Computed values

When triclinic Na4Mg5Al2SiP8 (P1) is calculated with HSEsol, the calculated E_gap is 2.21 eV.

When rhombohedral KPrSe2 (R-3m) is calculated with r2SCAN+rVV10, the enthalpy of formation is -2.03 eV per atom.

We ran DFT-r2SCAN on the (311) surface of LaYCu4 (C2/m) and found that its WF is 3.22 eV.

When orthorhombic ScAsO3 (Pnma) is calculated with DFT-r2SCAN, the ρ is 4.68 g/cm³, the E_compound − E_competing phases is 80 meV/atom and the cohesive energy is 5.57 eV per atom.

We ran DFT-r2SCAN on tetragonal Si2BP (I-42d) and found that its ρ is 2.68 g/cm³, its E_compound − E_competing phases is 36 meV/atom and its cohesive energy is 4.93 eV per atom.

We ran DFT-r2SCAN on trigonal Pt2Al3(11-20) surface (P-3m1) and found that its WF is 4.88 eV.

When Ti3B8O6N8 (P-3) is calculated with DFT-r2SCAN, the volume is 10.2 Å^3/atom.

When rhombohedral Ra2Ni9B6 (R-3c) is calculated with DFT-r2SCAN, the magnetic moment per atom is 0.00 Bohr magnetons per atom.

When monoclinic Nd7ThRu8O24(012) surface (Pm) is calculated with DFT-r2SCAN, the E_surf is 1.61 J/m^2.

We ran DFT-r2SCAN on Hf5ZrS8 (Pm) and found that its ρ is 7.53 g/cm³, its E_compound − E_competing phases is 54 meV/atom, its cohesive energy is 6.08 eV per atom and its density of states at the Fermi energy is 0.31 per eV per atom.

When RuOs3 (P63/mmc) is calculated with DFT-r2SCAN, the volume is 13.9 Å^3/atom.

When monoclinic niobium(IV) chloride (C2/m) is calculated with r2SCAN+rVV10, the volume is 24.3 Å^3/atom. In the lab, it shows a volume of 24.57 Å³/atom (diffraction).

When Mg29Ga2Te32 (P-42m) is calculated with r2SCAN+rVV10, the calculated E_gap is 1.36 eV.

When monoclinic Sr3AlN3(100) surface (P21/c) is calculated with r2SCAN+rVV10, the ionization potential (IP) is 1.97 eV.

When Zn2Be3Si5N10 (Pc) is calculated with DFT-r2SCAN, the magnetic moment per atom is 0.00 Bohr magnetons per atom.

We ran DFT-r2SCAN on IrTe2 (P-3m1) and found that its enthalpy of formation is -0.31 eV per atom.